Simulation summary

GeSiO4 in P-421m, +0.8% biaxial strain in the (001) plane; PET-OMAD-S (machine-learned potential); volume: 8.7 Å³/atom
BeCd5S4Te2 in P3m1; MACE-MPA-0 (machine-learned potential); volume: 27.3 Å³/atom
Nb3W5 in Im-3m, biaxially strained by -3.6% in the (001) plane; PET-OMat-S (machine-learned potential); volume: 16.2 Å³/atom
In3P2Sb in I4/mmm, under 3 GPa pressure; r2SCAN; volume: 22.5 Å³/atom
MnFeIr2Co2In2 in P-4m2, P-4m2 chemical order, 100% hetero-pairs; SevenNet-0 (machine-learned potential); volume: 14.6 Å³/atom
In2AlSbAs2 in Imm2; r2SCAN; volume: 28.7 Å³/atom
VZr2Pt2S10 in P-3m1; rev-vdW-DF2; volume: 19.8 Å³/atom
cobalt distannide (CoSn2) in I4/mcm; PBEsol; volume: 17.7 Å³/atom [measured: volume = 18.42 Å³/atom (diffraction)]
tungsten violet oxide (W18O49) in P2/m, biaxially strained by -0.75% in the (001) plane; HSE12; volume: 12.9 Å³/atom [measured: unstrained W18O49 (P2/m): volume = 13.13 Å³/atom (diffraction)]
Mn2AlZn in P4/mmm; r2SCAN; volume: 13.6 Å³/atom
Ba2Ag2S2Se in C2/m; OFR2; volume: 27.5 Å³/atom
Sn2SbTeSe3 in C2; r2SCAN; volume: 30.0 Å³/atom
Hg2Zn4SeTe5 in P3m1; LDA; volume: 28.3 Å³/atom
C3H7NO2 in P-1; HSE06+D3; volume: 9.0 Å³/atom [measured: volume = 9.91 Å³/atom (diffraction)]
ReRh5Ni2 in I4/mmm, under 4 GPa pressure; PBEsol; volume: 12.7 Å³/atom
ordered Ga0.8Al0.2P0.4As0.6 in Imm2; PBEsol; volume: 21.7 Å³/atom
Cd3STe2 in Imm2; r2SCAN; volume: 31.7 Å³/atom
Hf2Cu2GaSiAs2 in P-4m2; mBEEF; volume: 15.6 Å³/atom
Sc2Cu6Ge in C2/m, under 9 GPa pressure; PBEsol; volume: 13.3 Å³/atom
U2Pt2Sn in P4/mbm; PET-OMat-S (machine-learned potential); volume: 22.1 Å³/atom
LiGeBiSe3 in P3m1, P3m1 chemical order, 33% hetero-pairs; HSE06; volume: 23.8 Å³/atom
Ba2OHI in P-1, P-1 chemical order, 57% hetero-pairs; r2SCAN; volume: 29.3 Å³/atom
stannite CCdTS in I-42m, ε_[100] = +1%, uniaxial; vdW-DF-cx; volume: 21.4 Å³/atom
WNi2Si3 in Pmc21, biaxially strained by +1.5% in the (100) plane; r2SCAN; volume: 13.0 Å³/atom